Simulation summary

Crystal; Symmetry; System; Method; Remark; Result; lab value
zirconium titanate; P-4m2; under an applied pressure of 10 GPa; TPSS; -; mean atomic volume 10.1 Å³/atom; -
Pt5PdGe2Si; Pm; -; MACE-MPA-0 (machine-learned potential); -; formation energy from the elements -0.46 eV atom⁻¹; -
Co2Al2O5; P6_3/mmc; -; PBE+U; -; magnetic moment per atom 0.00 Bohr magnetons per atom; -
Sb2SeTe2; -; sheet; revPBE; doubtful; ionization potential 4.95 eV; -
CoTaSi2; Pmmm; -; PBE; -; "density of states N(E) averaged over approximately E_F ± 0.2 eV 0.733 states/eV per atom; average band velocity magnitude at E_F 3.432 10⁵ m/s"; -
TaVN2; P3m1; -; PET-OMat-S (machine-learned potential); doubtful: it relaxed to a cell whose proportions differ from the given one's by over 8%; "elastic stiffness coefficient c44 22.65 GPa; Voigt-Reuss-Hill Poisson ratio ν_VRH 0.435; polycrystalline P-wave velocity 5.409 km s⁻¹; aggregate shear-wave velocity V_S 1.838 km s⁻¹; Debye temperature from elastic constants 271.1 K"; -
WMoN2; P-3m1; -; SCAN; -; "density of states N(E) averaged over approximately E_F ± 0.2 eV 0.425 states/eV per atom; average band velocity magnitude at E_F 7.558 10⁵ m/s"; -
Fe2Co3PtNi6; Pm; ε_biax = +2% in the (010) plane; SevenNet-0 (machine-learned potential); -; "strain energy per atom 4.251 meV per atom; mean biaxial stress (tension positive) 2.815 GPa"; -
TiNbRu2; P4/mmm; sheared by +3.6% between the [110] and [001] axes; PBE; -; "mean nearest-neighbour distance 2.638 Å; distance from ruthenium to the closest atom in its first coordination shell 2.616 Å; longest Ru bond length in the first coordination shell 3.350 Å"; -
rubidium hexachloroplumbate; Fm-3m; -; r²SCAN; -; formation energy from the elements -1.55 eV atom⁻¹; formation enthalpy -1293 kJ/mol (single crystal, 298 K)
Pb3SiGe4; P3m1; -; PET-OMat-S (machine-learned potential); without LO-TO splitting; highest-frequency Γ mode without LO–TO splitting 277 cm⁻¹; -
MgSO4; Cmcm; -0.5% biaxial strain in the (001) plane; r²SCAN; -; "lattice constant a 5.146 Å; unit-cell parameter b 7.836 Å; lattice constant c 6.450 Å; volumetric mass density 3.074 g/cm³; mean nearest-neighbour distance 1.556 Å; distance from magnesium to the closest atom in its first coordination shell 1.999 Å"; "MgSO4 (Cmcm): a = 5.175, b = 7.876, c = 6.495 Å (300 K, neutron powder diffraction, on the paper's own axes); unstrained MgSO4 (orthorhombic, Cmcm): density 2.96 g/cm³"
low cristobalite (silica); -; -; PBEsol; -; mean atomic volume 14.9 Å³/atom; volume 14.27 Å³/atom (296 K, diffraction)
Ba2ZrTiO6; Pmm2; ε_biax = -2% in the (001) plane; PBE; doubtful; m_h* (harmonic average over directions) 1.270 m₀; -
AuSn2; I4/mmm; under biaxial strain of -3.6% in the (001) plane, other dimensions fixed; PBEsol; -; "density of states N(E) averaged over approximately E_F ± 0.2 eV 0.323 states/eV per atom; average band velocity magnitude at E_F 10.38 10⁵ m/s; strain energy per atom 31.91 meV per atom; mean biaxial stress (tension positive) -6.676 GPa"; -
AgCrSe2; R3m; +0.5% biaxial strain in the (0001) plane; PBE0; -; calculated electronic band gap 1.57 eV; unstrained AgCrSe2 (ordered layered phase, R3m): band gap 0.5 eV (single crystal, optical conductivity from reflectivity)
Ga2SbBi; R3m; -; WC; -; density of states at the Fermi energy 0.033 states/eV per atom; -
AuAg3In2; P-6m2; under an applied pressure of 2 GPa; PBEsol; -; mean atomic volume 18.2 Å³/atom; -
NbVSi2; Cmmm; -; PET-OMat-S (machine-learned potential); -; mean atomic volume 14.6 Å³/atom; -
RuCoNi2; R3m; -; PBEsol; -; magnetic moment per atom 0.49 Bohr magnetons per atom; -
hexagonal zinc sulfide; -; -; LDA; -; bulk modulus 87 GPa; bulk modulus 76.4 GPa (single crystal)
WMoSTe3; Pmc2_1; ε_biax = +2% in the (001) plane; rev-vdW-DF2; -; "lattice constant a 3.506 Å; unit-cell parameter b 6.062 Å; lattice constant c 13.83 Å; volumetric mass density 7.851 g/cm³; mean nearest-neighbour distance 2.587 Å; distance from tellurium to the closest atom in its first coordination shell 2.725 Å"; -
antifluorite potassium selenide; -; -; r2SCAN+D3(BJ); -; lowest zone-centre optic mode frequency (negative when imaginary) 128.4 cm⁻¹; -
AlB2-type HfB2; P6/mmm; +1.6% uniaxial strain along [0001], other dimensions held; optB88-vdW; without LO-TO splitting; highest-frequency Γ mode without LO–TO splitting 791 cm⁻¹; -
MnFeCo3Pd3; P4mm; under biaxial strain of +1.6% in the (001) plane, other dimensions fixed; PBE; -; "density of states N(E) averaged over approximately E_F ± 0.2 eV 0.935 states/eV per atom; spin polarization near the Fermi level -65.39 %; largest on-site spin moment 3.767 Bohr magnetons; strain energy per atom 6.699 meV per atom; mean biaxial stress (tension positive) 4.971 GPa"; -
LaLuO3; P3m1; +2% biaxial strain in the (0001) plane; HSE03; -; calculated electronic band gap 5.00 eV; LaLuO3 (Pnma): optical gap 5.6 eV (at an unstated temperature, on a single crystal)
BaCa7Zn4S12; Pm; -; PBE; -; mean atomic volume 22.3 Å³/atom; -
PbGeO4; Cmmm; -; MACE-MPA-0 (machine-learned potential); -; bulk modulus 164 GPa; -
hcp Cu; P63/mmc; -; PBEsol; -; "density of states N(E) averaged over approximately E_F ± 0.2 eV 0.324 states/eV per atom; average band velocity magnitude at E_F 10.01 10⁵ m/s"; -
Cs4TlNbBr12; R-3m; -; HSE06@PBE; -; calculated minimum direct band gap 2.024 eV; -
Ag6GaSn; Pmm2; -; PET-MAD-S 1.6 (machine-learned potential); without LO-TO splitting; highest-frequency Γ mode without LO–TO splitting 158 cm⁻¹; -
SbNbC2; R3m; -; PBE+D3(BJ); -; mean atomic volume 17.9 Å³/atom; -